Simulation summary

GGA-PBEsol predicts that L12 Al3Zr [Pm-3m, no. 221] has a resistivity at 300 K of 9.4 μΩ cm. Experiment gives Al3Zr (I4/mmm) a resistivity of 17 μΩ cm (293 K).

GGA-PBEsol gives rutile-type O2Rh a resistivity at 300 K of 10.2 μΩ cm. As measured, O2Rh (P42/mnm) has a resistivity of 80 μΩ cm (film, 295 K).